HSEsol run on RhLaGe [P63/mmc, hexagonal] finished: theoretical VBM–CBM gap = 0.00 eV
HSE03+SOC run on NiBi (nickel bismuthide) [Cmcm, orthorhombic], (100) surface plane, d_slab = 5.5 Å finished: theoretical VBM–CBM gap = 0.00 eV; vs lab value: bulk NiBi (B8_1, P63/mmc): band gap 0 eV (a metal, no gap)
HSEsol run on Zn2ZrY, slab model of the (110) surface, ~7 Å thick, indexed on the ordered crystal's axes, outermost Y replaced by La finished: theoretical VBM–CBM gap = 0.00 eV
BEEF-vdW run on Zn2CoSc3 [P4/mmm, tetragonal] finished: theoretical VBM–CBM gap = 0.00 eV
DFT-HSE06 run on Cd2Ta2O7 (cadmium pyrotantalate) [C2/m, monoclinic] finished: theoretical VBM–CBM gap = 4.81 eV; vs lab value: Cd2Ta2O7 (Fd-3m): band gap 3.35 eV
HISS run on SnFr2I4, slab model of the (100) surface, ~9 Å thick, indexed on the ordered crystal's axes, outermost I replaced by Br finished: theoretical VBM–CBM gap = 2.10 eV
DFT-HSE06 run on ZrLiCsF6 [P312, trigonal] finished: theoretical VBM–CBM gap = 9.19 eV
DFT-HSE06 run on TlSr (110) [Pm-3m, cubic], d_slab = 17.0 Å finished: theoretical VBM–CBM gap = 0.00 eV
DFT-HSE06 run on Ni5PdFe6 (010) [Cmmm, orthorhombic], d_slab = 10.6 Å finished: theoretical VBM–CBM gap = 0.00 eV
DFT-PBEsol run on In4CuY5 (110) [P4/mmm, tetragonal], d_slab = 7.4 Å finished: theoretical VBM–CBM gap = 0.00 eV
HISS run on GaNiFeMn (110) [F-43m, cubic], d_slab = 4.0 Å finished: theoretical VBM–CBM gap = 0.00 eV
PBEsol+DMFT run on VMoSe3Te [Imm2] finished: theoretical VBM–CBM gap = 0.00 eV
DFT-PBEsol run on Ag5F4Br (100) [I4/m, tetragonal], d_slab = 11.7 Å finished: theoretical VBM–CBM gap = 0.22 eV
DFT-r2SCAN run on SnRuMn2 [F-43m, cubic] finished: theoretical VBM–CBM gap = 0.00 eV
DFT-PBEsol run on Ga3PtRu2 [P4/mmm, tetragonal] finished: theoretical VBM–CBM gap = 0.00 eV
HISS run on Co2Zn2Ga [P4/mbm], (100) surface, 5.9 Å film finished: theoretical VBM–CBM gap = 0.00 eV
DFT-PBEsol run on CuKH2 (110) [C2/m, monoclinic], d_slab = 8.3 Å finished: theoretical VBM–CBM gap = 1.62 eV
HISS run on Hf3Se [Cmcm, orthorhombic] finished: theoretical VBM–CBM gap = 0.00 eV
GW (G₀W₀@PBEsol) run on InCdPSe [R3m, rhombohedral] finished: theoretical VBM–CBM gap = 1.06 eV
r2SCAN+D3(BJ) run on MoCs2OCl5 (100) [I4mm, tetragonal], d_slab = 10.7 Å finished: theoretical VBM–CBM gap = 1.35 eV
DFT-PBEsol run on Ga5CuFeBa [C2/m, monoclinic] finished: theoretical VBM–CBM gap = 0.00 eV
DFT (LDA) run on BaCu2Al [R-3m] finished: theoretical VBM–CBM gap = 0.00 eV
HSE12 run on InGaZnO4 [Cm] finished: theoretical VBM–CBM gap = 3.47 eV; vs lab value: InGaZnO4 (R-3m): band gap 3.27 eV (powder, optical gap)
DFT-r2SCAN run on Ag2Zn2InGaS6 [P1] finished: theoretical VBM–CBM gap = 1.06 eV